When cubic boron arsenide is calculated with r2SCAN+rVV10, the density is 5.23 g/cm³, the energy above competing phases is 10 meV/atom and the cohesive energy is 4.78 eV/atom. In experiments on BAs (F-43m), the density is 5.22 g/cm³.
We ran a hybrid's calculation of manganese's light (HSE06 ΔSCF on r2SCAN+U's structure, scaled to measurement) on Mg3O2(OH)2 (space group P-3m1) and found that its energy of Mn²⁺'s emission is 1.707 eV.
When WHg7As16 (space group P1) is calculated with r2SCAN+rVV10 (remark: the magnetic order is undecided), the largest atomic moment is 0.61 μB, the magnetisation is 0.00 T, the size of the spin polarisation at Fermi level is 0.00 % and the lead of parallel spins over the best other order is -4 meV per magnetic atom.
When SnAg$_2$Li$_6$ (space group P$\bar{3}$m1, no. 164) is calculated with r2SCAN+rVV10, the density is 4.13 g/cm³, the energy above competing phases is 31 meV/atom, the cohesive energy is 2.42 eV/atom and the states at Fermi level is 0.40 per eV per atom.
We ran PBEsol on RuTa$_{11}$Si$_{24}$ (space group C2, no. 5) and found that its net magnetic moment is 0.00 μB per atom.
When an Os$_3$W(10$\bar{1}$0) slab (space group P6$_3$/mmc, no. 194) is calculated with r2SCAN, the surface energy is 3.16 J/m².
We ran PBEsol on an AlIr$_3$Pr$_2$(0001) slab (space group P6$_3$/mmc, no. 194) and found that its work function is 2.72 eV.
We ran a learned potential, on slabs that it relaxed and DFT didn't on InSiS3 (space group P-31m) and found that its mean surface energy of the equilibrium shape, from slabs that a learned potential relaxed and DFT didn't is 0.29 J/m², its share of the equilibrium shape on its main form of face, from slabs that a learned potential relaxed and DFT didn't is 62 %, its flatness of the equilibrium shape, from slabs that a learned potential relaxed and DFT didn't is 4.05, its elongation of the equilibrium shape, from slabs that a learned potential relaxed and DFT didn't is 1 and its sphericity of the equilibrium shape, from slabs that a learned potential relaxed and DFT didn't is 0.694.
When LiNi4Cu7 (space group P-1) is calculated with r2SCAN, the formation energy is 0.02 eV per atom.
When double perovskite lanthanum magnesium titanate is calculated with r2SCAN+rVV10, the net magnetic moment is 0.00 μB per atom.
We ran r2SCAN on Ag$_6$SiO$_8$S (space group I4$_1$/amd, no. 141) and found that its density is 6.39 g/cm³, its energy above competing phases is -13 meV/atom and its cohesive energy is 4.05 eV/atom.
When NbBi$_3$O$_7$ (space group C222$_1$, no. 20) is calculated with r2SCAN+rVV10, the formation energy is -1.89 eV per atom.
We ran r2SCAN on ZrLaN$_2$ (space group R$\bar{3}$m, no. 166) and found that its net magnetic moment is 0.00 μB per atom.
When Nb$_{12}$PbSe$_{16}$ (space group P$\bar{1}$, no. 2) is calculated with r2SCAN+rVV10, the volume is 20.9 Å³ per atom.
When chromium(III) oxychloride (CrOCl) (space group Pmmn, no. 59) is calculated with r2SCAN+rVV10, the volume is 15.7 Å³ per atom.
We ran r2SCAN on the (150) surface of Zr3ZnO (space group Cmcm) and found that its surface energy is 1.77 J/m².
We ran r2SCAN+U on CoLaB$_5$O$_{10}$ (space group P2$_1$/c, no. 14) and found that its bulk modulus is 160 GPa.
We ran r2SCAN on InNi$_2$Nd (space group Pmma, no. 51) and found that its shear modulus is 38 GPa and its Young's modulus is 100 GPa.
We ran r2SCAN, harmonic on CoTa$_2$B$_2$ (space group P4/mbm, no. 127) and found that its lowest optical phonon at Γ (negative if imaginary) by r2SCAN is 125 cm⁻¹, its highest phonon at Γ without the LO shift by r2SCAN is 758 cm⁻¹, its lowest phonon among the waves that double the cell (negative if imaginary) by r2SCAN is 90 cm⁻¹, its most imaginary phonon (negative, or 0 if there is none) by r2SCAN is 0 cm⁻¹, its top of the phonon spectrum by r2SCAN is 758 cm⁻¹ and its mean phonon frequency by r2SCAN is 339 cm⁻¹.
We ran HSE06 on Al$_4$CdSb$_4$S (space group I$\bar{4}$, no. 82) and found that its complexity factor of the holes in HSE06 is 0.9, its hole mass in HSE06, in the lightest direction is 0.64 mₑ, its hole mass in HSE06, in the heaviest direction is 1.18 mₑ, its least vertical distance from the holes' band to the next, near its edge, in HSE06 is 0.15 eV, its assured complexity factor of the holes in HSE06 is 0.9 and its assured density-of-states mass of the holes in HSE06 is 0.69 mₑ.
When the (111) surface of La3Al (space group Pm-3m) is calculated with r2SCAN, the surface energy is 0.79 J/m².
When In$_2$C$_3$N$_6$ (space group R$\bar{3}$c, no. 167) is calculated with r2SCAN, the formation energy is -0.04 eV per atom.
When HfSc$_5$N$_5$ (space group C2/m, no. 12) is calculated with r2SCAN, the surface energy of the lowest termination of the easiest face at the N-rich limit is 1.37 J/m² and the work function of the lowest termination of the easiest face at the N-rich limit is 2.37 eV.
We ran HSE06 on AlIn$_3$Cu$_4$Se$_8$ (space group P1, no. 1) and found that its calculated band gap with spin-orbit coupling is 1.04 eV. When CuIn0.75Al0.25Se2 (alloy, I-42d) is measured, the band gap is 1.2 eV (film, optical transmission).
When Co$_3$Mn$_5$ (space group Im$\bar{3}$m, no. 229) is calculated with r2SCAN, the shear modulus is 101 GPa and the Young's modulus is 247 GPa.
We ran r2SCAN on Au$_3$Pd$_2$Ba (space group P6/mmm, no. 191) and found that its net magnetic moment is 0.00 μB per atom.
We ran vdW-DF-cx on InSbTe$_3$ (space group R3m, no. 160) and found that its density is 6.64 g/cm³, its energy above competing phases is 4 meV/atom and its states at Fermi level is 0.15 per eV per atom.
When a HgGd$_2$O$_4$(111) slab (space group C2/m, no. 12) is calculated with r2SCAN, the surface energy is 0.74 J/m².
When the (110) surface of ZrNbCo4 (space group F-43m) is calculated with r2SCAN, the surface energy is 2.52 J/m².
When GaVO4 (space group P2/c) is calculated with HSE06, the formation energy is -2.12 eV per atom.
We ran r2SCAN+rVV10 on Sn$_3$Ac$_2$Li$_2$ (space group Cmcm, no. 63) and found that its density is 7.02 g/cm³, its energy above competing phases is -5 meV/atom, its cohesive energy is 3.82 eV/atom and its states at Fermi level is 0.20 per eV per atom.
When TbNbO4 (space group P2/c) is calculated with r2SCAN+rVV10, the density is 7.16 g/cm³ and the energy above competing phases is -119 meV/atom.